{"compound": "MgHf2Ir3", "space_group": "P4/mmm", "system": "on the lattice of MgNb2Ir3", "method": "PBEsol", "density of states within about 0.2 eV of the Fermi level [states/eV per atom]": 0.513, "Drude plasma energy (mean over directions) [eV]": 6.373, "Drude plasma energy (in the basal plane) [eV]": 6.152, "Drude plasma energy (along c) [eV]": 6.794, "resistivity times mean free path, ρλ (mean over directions) [10⁻¹⁶ Ω m²]": 9.209, "resistivity times mean free path, ρλ (in the basal plane) [10⁻¹⁶ Ω m²]": 9.494}
{"compound": "Cu3Pd", "space_group": "#25", "method": "rMS-RPBEl", "density of states within about 0.2 eV of the Fermi level [states/eV per atom]": 0.325, "mean Fermi velocity [10⁵ m/s]": 7.036}
{"compound": "AlInBeTeSe3", "space_group": "#1", "method": "r²SCAN+D3(BJ)-ATM", "static permittivity": 9.5}
{"compound": "Ruddlesden-Popper MnSr2O4", "system": "(100) plane strained biaxially by +1.2%", "lab value": "unstrained MnSr2O4 (K2NiF4 type, I4/mmm): ordered moment = 2.42 μB (for Mn, along c, neutron diffraction)", "method": "PBEsol", "remark": "not the ground state", "density of states within about 0.2 eV of the Fermi level [states/eV per atom]": 0.177, "spin polarisation near the Fermi level [%]": 99.91, "largest spin moment on one atom [μB]": 2.434, "energy relative to the unstrained cell [meV/atom]": 3.110, "mean in-plane stress, positive in tension [GPa]": 3.227}
{"compound": "CdI2-type HfS2", "system": "8 GPa", "method": "evGW0@PBEsol", "theoretical smallest direct gap [eV]": 2.398}
{"compound": "InLuOSe2", "space_group": "#129", "method": "HSE06", "energy of formation [eV/atom]": -1.85}
{"compound": "Ta7Ni", "space_group": "#123", "method": "HSE06", "volume [Å³/atom]": 17.1}
{"compound": "Pt3SnS8", "space_group": "#164", "method": "r²SCAN+rVV10", "mean electron mass [m_e]": 0.59}
{"compound": "PtCoSi4", "space_group": "#123", "system": "9 GPa", "method": "BEEF-vdW", "volume [Å³/atom]": 13.7}
{"compound": "V2ZrN", "space_group": "Cmmm", "method": "HSE06", "volume [Å³/atom]": 13.1}
{"compound": "TiW2Si2C5", "space_group": "#160", "system": "+2% strain applied along the [0001] axis", "method": "PBEsol", "density of states within about 0.2 eV of the Fermi level [states/eV per atom]": 0.357, "energy relative to the unstrained cell [meV/atom]": 4.910, "uniaxial stress, positive in tension [GPa]": 6.859}
{"compound": "AgZn2W", "space_group": "#123", "method": "vdW-DF3-opt1", "remark": "doubtful", "mean Fermi velocity [10⁵ m/s]": 7.671}
{"compound": "ScAuGe", "space_group": "P63mc", "lab value": "resistivity = 60 μΩ cm (polycrystal, 300 K)", "method": "PBEsol", "remark": "doubtful", "phonon-limited resistivity at 300 K [μΩ cm]": 50.7}
{"compound": "ZnRh2Ti", "space_group": "#47", "method": "rev-vdW-DF2", "density of states within about 0.2 eV of the Fermi level [states/eV per atom]": 0.297, "mean Fermi velocity [10⁵ m/s]": 2.377}
{"compound": "SnHg3ZnS5", "space_group": "R3m", "method": "HSE12s+SOC", "volume [Å³/atom]": 25.8}
{"compound": "Sn5GeSi3C", "space_group": "#8", "method": "LAK", "remark": "doubtful: it includes the strain energy of another functional's geometry", "energy of mixing from Sn5GeSi4 and Sn5GeC4 in the Imm2 structure [meV/atom]": 52.63}
{"compound": "TiAl2", "space_group": "P2/m", "lab value": "TiAl2 (I41/amd): density = 3.512 g/cm³ (X-ray density)", "method": "r2SCAN", "lattice constant a [Å]": 4.901, "lattice constant b [Å]": 2.852, "lattice constant c [Å]": 6.889, "density [g/cm³]": 3.514, "mean distance to the nearest neighbour [Å]": 2.733, "β of the conventional cell [°]": 92.16}
{"compound": "Mo5Ta", "space_group": "#65", "system": "(001) plane strained biaxially by +2%", "method": "PET-OMAD-S (machine-learned potential)", "energy relative to the unstrained cell [meV/atom]": 12.70, "mean in-plane stress, positive in tension [GPa]": 6.364}
{"compound": "NiAl4Si", "space_group": "P4/mmm", "system": "on the lattice of PtAl4Si", "method": "SCAN+rVV10", "density of states within about 0.2 eV of the Fermi level [states/eV per atom]": 0.308}
{"compound": "TlHSe", "space_group": "#107", "method": "TM", "hole mass (harmonic mean over directions) [m_e]": 0.418}
{"compound": "NiMn", "space_group": "#187", "lab value": "NiMn (P4/mmm): volume = 11.89 Å³/atom (diffraction)", "method": "LAK", "remark": "not the ground state; doubtful", "volume [Å³/atom]": 10.8}
{"compound": "AuPtIrZr", "space_group": "#47", "method": "LDA", "density of states within about 0.2 eV of the Fermi level [states/eV per atom]": 0.115}
{"compound": "WCs2O4", "space_group": "#121", "method": "MACE-MPA-0 (machine-learned potential)", "remark": "without LO-TO splitting", "top optical phonon [cm-1]": 839}
{"compound": "Pt2TiS2Se4", "space_group": "#8", "method": "BEEF-vdW", "remark": "doubtful", "hole mass (harmonic mean over directions) [m_e]": 1.136}
{"compound": "La2OsPd", "space_group": "Amm2", "method": "PBEsol", "remark": "doubtful: it relaxed to a cell whose proportions differ from the given one's by over 8%", "elastic Debye temperature [K]": 143.3}
{"compound": "Ga3InPSb3", "space_group": "#25", "method": "r2SCAN", "volume [Å³/atom]": 28.0}
{"compound": "InAl4P3N2", "space_group": "R3m", "method": "PBEsol", "lowest optical phonon at the zone centre (negative if imaginary) [cm⁻¹]": 46.37}
{"compound": "PbBaCl4", "space_group": "#123", "method": "PBEsol", "theoretical smallest direct gap [eV]": 3.510}
{"compound": "HfMoSn2S8", "space_group": "C2/m", "method": "PET-OMat-S (machine-learned potential)", "volume [Å³/atom]": 23.7}
{"compound": "Zn6CdPbSe8", "space_group": "#111", "method": "r2SCAN", "energy of formation [eV/atom]": -0.72}
{"compound": "BeNaAs", "space_group": "#187", "method": "PBEsol", "remark": "doubtful", "mean electronic relative permittivity": 7.747, "long-wavelength refractive index (mean over directions)": 2.783}
{"compound": "Pd2LaSr", "space_group": "#123", "method": "WC", "remark": "without LO-TO splitting", "top optical phonon [cm-1]": 153}